| formula | space group | case | functional | computed band gap [eV] | experiment |
|---|---|---|---|---|---|
| HfSSe | P3m1, no. 156 | freestanding sheet, 4-layer stack | PBE0@PBE | 2.05 | - |
| TaNbN2 | Imm2 | (010) surface, 5.7 Å film | PBE | 0.00 | - |
| (112̄0)-oriented GaAlSb₂ surface | P3m1, no. 156 | thickness t = 8.8 Å | PBE | 0.96 | - |
| LiAgTaNbO₆ | R3, no. 146 | - | HSE06@PBE | 4.12 | - |
| CuSn4AuBi4 | C2 | (100) surface, 13.2 Å film | PBE+D3(BJ) | 0.00 | - |
| TiSiCO6 | P2 | - | LAK | 4.22 | - |
| (100)-oriented InGaTe₅ surface | I4̄, no. 82 | thickness t = 11.9 Å | HSE06@PBE | 1.67 | - |
| (001)-oriented alpha-MoSi₂ surface | - | thickness t = 15.6 Å | PBE | 0.00 | - |
| (112̄0)-oriented ZnSnN₂ surface | P6̄m2, no. 187 | thickness t = 7.3 Å | PBEsol | 0.00 | - |
| (112̄0)-oriented Sn₂SSe surface | R3̄m, no. 166 | thickness t = 4.1 Å | HSE06 | 1.81 | - |
| Bi₄O₄TeSe | Cmmm, no. 65 | - | PBE0 | 1.29 | - |
| Pd₂Pt₄Ge₃ | Amm2, no. 38 | - | LDA | 0.00 | - |
| (100)-oriented PbZnPF surface | P4/nmm, no. 129 | thickness t = 5.9 Å | HSE06@PBE | 1.37 | - |
| (010)-oriented WMo surface | Cmmm, no. 65 | thickness t = 13.5 Å | PBE | 0.00 | - |
| (110)-oriented Cs₂YAgF₆ surface | Fm3̄m, no. 225 | thickness t = 10.0 Å | r²SCAN+D3(BJ) | 3.09 | - |
| MgZn4O5 | C2/m | - | r²SCAN+D4 | 2.14 | Zn0.8Mg0.2O (alloy, wurtzite, P63mc): optical gap = 3.75 eV (film, 300 K, nominal composition, Mg fraction 0.1725 by EDX, Tauc plot of absorption) |
| AgTcO₄ | I4₁/a, no. 88 | - | LDA | 1.08 | - |
| TiW | Pm3̄m, no. 221 | - | vdW-DF-cx | 0.00 | - |
| InGaB₂N₄ | I4̄, no. 82 | - | HSE06 | 3.95 | - |
| PbBr₂ | P6₃mc, no. 186 | freestanding sheet, 3-layer stack | rev-vdW-DF2 | 2.60 | bulk PbBr2 (Pnma): band gap = 4.1 eV (8 K, two-photon excitation spectroscopy) |
| AlB₅N₆ | P6̄2m, no. 189 | - | r2SCAN | 4.40 | - |
| Hf₂TiSnS₈ | Pm, no. 6 | freestanding sheet, 1 monolayer | PBE | 0.67 | - |
| CdZnCl₄ | P2/m, no. 10 | - | PBE0@PBE | 5.81 | - |
| Ta₃GeSi₅ | C2, no. 5 | - | WC | 0.00 | - |
| orthorhombic PbO | - | - | PBE+D3(BJ) | 1.99 | band gap = 2.67 eV (orthorhombic, 300 K, indirect) |
| Al5P2As3 | Imm2 | (100) surface, 4.0 Å film | PBEsol | 2.01 | - |
| wurtzite GaAs | P63mc | - | GLLB-SC | 0.86 | GaAs (zincblende, F-43m): band gap = 1.42 eV (297 K, earlier measurement quoted from literature) |
| (101)-oriented Na₂Au surface | I4/mcm, no. 140 | thickness t = 11.2 Å | LDA | 0.00 | - |
| InGaSSe | R3m, no. 160 | freestanding sheet, 4-layer stack | HSE06@PBE | 1.04 | - |
| WMo3S8 | Cm | sheet, 1 layer | PBE+D3(BJ) | 1.77 | - |
| SnSSe | C2/m | sheet, 2 layers | HSE06 | 1.58 | SnSSe (alloy, P-3m1): band gap = 1.59 eV (nanostructure, diffuse reflectance) |
| Be₂Al₃GaO₈ | Pm, no. 6 | - | HSE06+D4 | 5.54 | - |